Calculated properties

Formula; Symmetry; System; Method; Remark; Result; expt.
HgSbTe2; P-6m2; -; GGA-PBE; doubtful; "DOS near EF (about ±0.2 eV) 0.788 states/eV per atom; mean magnitude of the group velocity on the Fermi surface 3.257 10⁵ m/s"; -
Lu2ScInN4; R3m; -; PET-MAD-S 1.6+D3(BJ) (machine-learned potential); -; cell volume per atom 12 Å3/atom; -
γ-GaSe; R3m; +2% biaxial strain in the (0001) plane, other dimensions held; r2SCAN+D3(BJ); -; theoretical electronic band gap 1.0 eV; unstrained GaSe (R3m): band gap = 2.1 eV (Photoluminescence)
orthorhombic BST50 (BaSrTi₂O₆); No. 38; under +3.6% shear between [010] and [001]; GGA-PBE; -; electron band mass 0.69 m_e; -